DFT results

Compound, Symmetry, Method, Remark, Result, experimental value
Tl4Sc3NpSe8, R-3m, r²SCAN+rVV10, -, electron DOS mass mde 2.1 m_0; effective density of states for electrons at room temperature 7.6e+19 cm^-3; gap to the next-higher conduction band in the same spin channel 0.00 eV; hole eff. mass 1.0 m_0; valence-band density-of-states effective mass 2.3 m_0; effective density of states for holes at room temperature 9e+19 cm^-3, -
Rb2HoBiS4, P2/m, r²SCAN+rVV10 shifted to the HSE06 gap, -, refractive index at 589 nm nearly normal to the ab plane 2.44; refractive index n along [010] at λ = 589 nm 2.67; RI at 589 nm (vibration direction 4° from a) 2.68, -
SrVH₂O, "I4/mcm, #140", r²SCAN, -, nearest-neighbour bond length d(V–H) 1.84 angstrom; nearest-neighbour bond length d(V–O) 2.09 angstrom; nearest-neighbour bond length d(Sr–O) 2.60 angstrom, -
Y₂CuGa₂, "C2/m, #12", r²SCAN, -, ΔEf -0.64 eV atom⁻¹, -
Na₅V₃F₁₄, "Cccm, #66", r²SCAN+U, -, nearest-neighbour bond length d(V–F) 1.91 angstrom; nearest-neighbour bond length d(Na–F) 2.24 angstrom, -
C₁₁H₉Cl₂N₃O₄, "P1̄, #2", r²SCAN+rVV10 shifted to the HSE06 gap, -, index of refraction at 589 nm along a principal axis tilted 44° from b 1.71; refractive index at 589 nm at 16° to the c axis 1.90; RI at 589 nm (vibration direction 33° from a) 2.59, -
Sr₂AgAs₂, "C2/m, #12", r²SCAN+rVV10, -, colour parameter L* 70; colour parameter a* -2; b* 0.00; CIELAB chroma C* 2, -
MgNi3P2, C2/m, r²SCAN, -, Fermi-level density of states 0.43 per eV per atom, -
Sr₂ZnIn, "P4/mmm, #123", r²SCAN, -, bare conduction-electron plasma energy Ep 4.70 eV; minimum unscreened plasma energy over polarizations 3.73 eV; position of the lowest plasmon resonance 10.09 eV; localized surface plasmon resonance quality factor −ε1/ε2 at 633 nm 0.49; total solar absorptance of an opaque surface 34 %; daylight transmittance of a 10 nm film 34 %, -
Nb₁₄IrPd, "Cmmm, #65", r²SCAN, -, N(EF) including spin-orbit coupling 0.91 per eV per atom, -
AgBiIn₄S₈, "R3m, #160", r²SCAN, -, Pugh's ductility index (B/G) 3.44; longitudinal sound velocity 4.27 km/s; shear sound velocity 1.95 km/s; average speed of sound 2.20 km/s; Debye temperature θD 227 K; minimum lattice thermal conductivity 0.55 W/(m K), -
Zn₂PtBr₈, "C2/m, #12", r²SCAN+rVV10, -, effective electron mass along a* 5.8 m_0; electron mass parallel to the b-axis 11 m_0; me*[001] 18 m_0, -
NH₄C₂HO₄, "P2₁/c, #14", r²SCAN+rVV10, -, stiffness matrix element C46 6.3 GPa, -
Y3PdPt8, R3m, r²SCAN, -, stiffness matrix element C11 286 GPa; stiffness matrix element C12 133 GPa; stiffness matrix element C13 111 GPa; stiffness matrix element C33 287 GPa; stiffness matrix element C44 60.6 GPa; stiffness matrix element C14 -10.2 GPa, -
KNbS₄, "C2/c, #15", r²SCAN+rVV10, -, unsigned quadrupole coupling constant (QCC) of Nb 59.0 MHz; max. NQR freq. (Nb) 9.08 MHz, -
CoNi2Pt4Cu, P4mm, r²SCAN, -, shear modulus 94.1 GPa; elastic modulus 248 GPa; lateral contraction ratio ν 0.32; mass density 16 g/cm³; bulk modulus (K) 227 GPa; universal anisotropy index (5G_V/GR + KV/KR − 6) 0.56, -
Ag2CrO4, Fddd, r²SCAN, -, bulk modulus B0 64 GPa, "Ag2CrO4 (Pnma): bulk modulus 52 GPa (powder, 295 K, X-ray diffraction in a diamond-anvil cell to 3.5 GPa)"
C₅H₁₄Cl₂N₂O₃Pt, "P1̄, #2", r²SCAN+rVV10, -, cell volume per atom 9.9 A^3/atom, -
NaPO2F2, P-1, r²SCAN, -, cell volume per atom 14.3 A^3/atom, -
Rb₂NbBr₆, "I4/mmm, #139", r²SCAN+rVV10, -, ab-plane hole mass 16 m_0, -
PdF2-type CoF₂, -, r²SCAN+U, -, average Co Bader charge 1.56 e; average F Bader charge -0.78 e, -
Na₂PmSmS₄, "P2/m, #10", r²SCAN, 4f levels left out, E_hull 0.0 meV per atom; mass density 4.08 g/cm³, -
Sc₃PdAu₂In₃, "P6̄2m, #189", r²SCAN, -, In 5s electron count per atom (filled states) 1.2; occupied In 5s band center relative to the Fermi level -6.13 eV; In 5p electron count per atom (filled states) 2.5; occupied In 5p band center relative to the Fermi level -2.81 eV, -
Zr₂Rh, "Pnma, #62", r²SCAN, -, cell volume per atom 20.3 A^3/atom, -
La₄Ni₃Ga, "Pmm2, #25", r²SCAN, -, Fermi-level density of states 0.76 per eV per atom, -
alpha-Na₂CuP₂O₇, -, r²SCAN+U, -, average spin moment per Cu atom including induced moments 1 μ_B, -
Mg₆Au₅In, "Immm, #71", r²SCAN, -, "plasma frequency ωp 7.59 eV; vF,rms 12.2 ×10⁵ m/s; λ × ρ0 10.7 ×10⁻¹⁶ Ω m²; minimum unscreened plasma frequency 7.14 eV; plasma frequency along the direction where it is highest 7.94 eV; ρλ product along the best axis 9.70 ×10⁻¹⁶ Ω m²", -
AgGa₅Bi, "P4/mmm, #123", r²SCAN, -, ΔEf 0.15 eV atom⁻¹, -
Sr₃Rh₄Sn₄, "I4̄3m, #217", r²SCAN, -, 450 nm reflectance 44 %; 550 nm reflectance 46 %; 633 nm reflectance 43 %; 650 nm reflectance 45 %, -
ordered In₁.₅Al₀.₅F₃, "Fmmm, #69", r²SCAN shifted to the HSE06 gap, -, long-wavelength limit of the optical refractive index n∞ 2.21; ε∞ 4.87; refractive index n (λ = 589 nm) 2.76; optical anisotropy Δn in the long-wavelength limit 0.633; birefringence at 589 nm 1.659; direct-transition absorption onset at α = 1 × 10⁴ cm⁻¹ 1.85 eV, -
Sc₅TaN₆, "C2/m, #12", r²SCAN, -, stiffness matrix element C46 2.6 GPa, -
Pd₃Ge₄, "R3̄m, #166", r²SCAN, -, Pd 4d electron count per atom (filled states) 9.2; occupied Pd 4d band center relative to the Fermi level -3.96 eV; Ge 4s electron count per atom (filled states) 1.5; occupied Ge 4s band center relative to the Fermi level -8.60 eV; Ge 4p electron count per atom (filled states) 2.5; occupied Ge 4p band center relative to the Fermi level -3.69 eV, -